C14 TaCo2 (space group P63/mmc, No. 194) / revPBE / density of states within about 0.4 eV of the Fermi level 1.398 states/eV per atom
In2AsSb (space group P3m1), (11-20) surface, 8.9 Å film / HSE / calculated band gap 1.57 eV; vs measured: InAs0.50Sb0.50 (alloy, zinc blende, F-43m): band gap 0.11 eV (film, 5 K, magneto-infrared transmission)
LiBeBO3 (space group P-1, No. 2), (010) surface, film 7.9 angstroms in thickness / HSE06@PBE / ionization energy 7.47 eV
Co2InSb (space group P21, No. 4), (100) surface, film 14.8 angstroms in thickness / GGA-PBEsol / mean distance to the nearest neighbour 2.498 Å / distance between the film's outermost nuclei 14.79 Å / shortest distance between two atoms 2.286 Å
ordered Ta0.5Nb0.5S1.5Se0.5 (space group P3m1, No. 156), neutral carbon interstitial (C_i), supercell size: 24 atoms / optB88-vdW (remark: doubtful) / density of states within about 0.4 eV of the Fermi level 0.540 states/eV per atom
Sr4H7F (space group P-43m, No. 215) / r²SCAN / volume 16.7 Å³/atom
LiInTe2 (space group P3m1), (11-20) surface, 9.0 Å film / PBE+D3(BJ) / calculated smallest direct gap 1.135 eV; vs measured: bulk LiInTe2 (chalcopyrite, I-42d): band gap 1.46 eV
ordered Zr0.25Ti0.75O2 (space group Pm, No. 6) / HSEsol / calculated widest gap near the Fermi level 4.446 eV / calculated gap between filled and empty levels 4.446 eV
ordered Sc0.4In0.2Al0.2Ga0.2N (space group C2/m, No. 12) / GGA-PBE (remark: doubtful) / mean electron mass 0.41 m_e
GaAl5N6 (space group Cm), C substituting for N (site 1 of 6), 5.56% C / GGA-PBEsol / net spin moment of the cell 1 μB / largest spin moment on one atom 0.177 μB
Cu3TaSeS3 (space group R3m, No. 160) / r²SCAN / energy of formation -0.71 eV/atom
Zn6Se3TeS2 (space group P2, No. 3) / GGA-PBEsol / energy of formation -0.50 eV/atom
AlBN2 (space group P3m1, No. 156), (11-20) surface, film 7.1 angstroms in thickness / PBEsol+D3(BJ) (remark: doubtful: it includes the strain energy of another functional's geometry) / surface energy 1.61 J/m2
ordered FeSe0.5Te0.5 (space group P4/nmm, No. 129), 2D sheet, 3L / PBE+D3(BJ) / calculated band gap 0.00 eV
TiTaGe2Si2 (space group C2, No. 5), (100) surface, film 8.5 angstroms in thickness / GGA-PBE (remark: doubtful: it includes the strain energy of another functional's geometry) / surface energy 1.62 J/m2
zincblende cadmium(II) selenide, neutral cadmium vacancy (V_Cd), supercell of 32 atoms, under selenium-rich conditions / MACE-MPA-0 (machine-learned potential) / defect formation energy 0.68 eV